First-principles data

a Bi2YTm(0 0 1) slab (I41/amd) was studied in r2SCAN, where its adsorption energy E_ads of H at the r2SCAN level equals 0.79 eV, its adsorption energy of CO calculated with the r²SCAN functional equals -0.78 eV and its r2SCAN adsorption energy of H relative to that of CO equals 1.57 eV.
Within r2SCAN, NiZr3N (Cmcm) is found to have a formation energy of -1.05 eV atom⁻¹.
Nb2TaLi (Cmme) was studied in r2SCAN, where its V/N equals 18.3 Å³/atom.
Sn4Pt3Se4 (P1) was studied in r2SCAN, where its formation energy equals -0.59 eV atom⁻¹.
Ti5Ca2O9 (P1) was studied in r2SCAN+U, where its largest site-resolved magnetic moment equals 1.06 μ_B, its magnetisation μ0M equals 0.00 T and its energetic preference for ferromagnetism over the lowest-lying alternative ordering equals -111 meV per magnetic atom.
rutile GeO2 (P42/mnm) (start: HSE06) was studied in G₀W₀@HSE06 with spin-orbit coupling, where its computed E_gap equals 4.83 eV. Experiment gives it a band gap of 4.68 eV (rutile, 10 K, optical absorption).
RuO2 (I4/m) was studied in r2SCAN, where its V/N equals 13.2 Å³/atom. As measured, RuO2 (P42/mnm) has a volume of 10.45 Å³/atom (diffraction).
PaLaSe2 (R-3m) was studied in r2SCAN, where its volumetric mass density equals 8.34 g/cm³, its E_hull (compound itself excluded from the hull) equals 36 meV/atom, its cohesive energy equals 5.61 eV atom⁻¹ and its density of states at the Fermi energy equals 0.73 per eV per atom.
Within G0W0 with spin-orbit coupling, BeCd3S8 (R3) is found to have a computed E_gap of 2.73 eV.
Li22Be10O21 (C2) was studied in r2SCAN, where its volumetric mass density equals 2.32 g/cm³, its E_hull (compound itself excluded from the hull) equals 28 meV/atom and its cohesive energy equals 4.84 eV atom⁻¹.
a Mo3Ni2O12(1 0 0) slab (C2/c) (on: anion) was studied in r2SCAN+U, where its adsorption energy of atomic hydrogen on a surface anion equals -2.21 eV.
Cs5AsS4F2 (Cm) was studied in HSEsol, where its computed E_gap equals 3.29 eV.
Within r2SCAN+U, MoRh2O6 (P42/mnm) is found to have a formation energy of -1.43 eV atom⁻¹.
Within r2SCAN+rVV10, Ca5KSb3 (P4/nmm) is found to have a largest site-resolved magnetic moment of 0.10 μ_B, a magnetisation μ0M of 0.00 T and an energetic preference for ferromagnetism over the lowest-lying alternative ordering of 12 meV per magnetic atom.
RbFeCO6Se (R3) was studied in r2SCAN+U+rVV10, where its formation energy equals -1.49 eV atom⁻¹.
ordered ErW0.125Mo0.875O3 (P21/c) was studied in r2SCAN+U (remark: 4f moments left out), where its net magnetic moment μ equals 0.00 Bohr magnetons per atom.
CsSi21As3 (P-31m) was studied in r2SCAN, where its V/N equals 22.2 Å³/atom.
Within r2SCAN, YOI (yttrium oxide iodide) (P4/nmm) is found to have a bulk modulus K of 27 GPa.
an ordered Mg0.75Cd0.25O(1 2 0) slab (Pmn21) was studied in r2SCAN, where its E_surf equals 1.32 J/m2.
Within r2SCAN, RuCuO4 (Cmmm) is found to have a V/N of 10.1 Å³/atom.
Within DD-r2SCANH with spin-orbit coupling, Ag3SBr (Cmcm) is found to have a computed E_gap of 1.75 eV. When Ag3SBr (cubic anti-perovskite, Pm-3m) is measured, the band gap is 0.97 eV (film, photothermal deflection spectroscopy).
Within HSE06, Sr7Na2O8 (R-3m) is found to have a computed Eg (direct) of 4.91 eV.
Within r2SCAN, a V3CoN4(10-12) slab (P63/mmc) is found to have a work function Φ of 4.34 eV.
Ga2Mo (Cmcm) was studied in HSE06, where its formation energy equals -0.21 eV atom⁻¹.